{"compound": "Fe2NiGa", "space_group": "P4/nmm, #129", "measured": "Fe2NiGa (Fm-3m): volume 12.07 Å³/atom (diffraction)", "method": "PBE", "average volume per atom [Å³ per atom]": 11.9}
{"compound": "TiVF6", "space_group": "P312, #149", "method": "r2SCAN+U", "enthalpy of formation [eV/atom]": -3.43}